Hf₂AlN (hafnium aluminum nitride) (#160) / vdW-DF2 / atomic volume 16.6 Å3/atom
CaAuBi intermetallic (#194) / rev-vdW-DF2 / atomic volume 27.7 Å3/atom; vs experiment: CaAuBi (F-43m): volume 26.80 Å³/atom (diffraction)
YGaPbSi (yttrium gallium lead silicide) (#123) / PBEsol / atomic volume 21.5 Å3/atom
Ge3S2Te4 (P3m1), at 1 GPa / vdW-DF3-opt2 / atomic volume 24.1 Å3/atom
AgC₄N₃ (#46), at 6 GPa / rev-vdW-DF2 / atomic volume 12.5 Å3/atom
AlSiSbN₄ (#146) / PBEsol / atomic volume 16.8 Å3/atom
Ga₄As₃Bi (#38), Imm2 order / GFN1-xTB (tight binding) / atomic volume 27.4 Å3/atom
Cu₉Hg₂Ge (copper mercury germanide) (#123) / HSE06 / atomic volume 13.7 Å3/atom